Simulation summary

DFT-PBEsol gives Li2NiAlO4 (space group C2/m) (-1.5% biaxial strain in the (001) plane) a volume of 8.0 Å³/atom.

SevenNet-0 (machine-learned potential) gives NbBiLi2O6 (space group R-3, No. 148) a bulk modulus of 93 GPa.

SevenNet-0 (machine-learned potential) predicts that nickel tantalate (space group P4_2/mnm, No. 136) has a volume of 11.7 Å³/atom. Experimentally, it has a volume of 11.33 Å³/atom (diffraction).

DFT (LDA) predicts that 1T-platinum(IV) selenide (space group P-3m1, No. 164) has a volume of 19.2 Å³/atom. As measured, it has a volume of 20.18 Å³/atom (diffraction).